Simulation summary

* Bi2Te2Se (P2/m): RPBE+D3 E_f -0.3 eV per atom; vs experiment: Bi2Te2Se (R-3m): formation enthalpy -102 kJ/mol (at 298 K, by electromotive force measurements)
* Sc3YIn2Al3N9 (P31m): PET-OMAD-S (machine-learned potential) E_f -1.2 eV per atom
* RhPd (R-3m): PET-OMat-S (machine-learned potential) E_f 0.0 eV per atom
* strontium titanium tin oxide (Sr2TiSnO6) (Fm-3m): revPBE E_f -2.7 eV per atom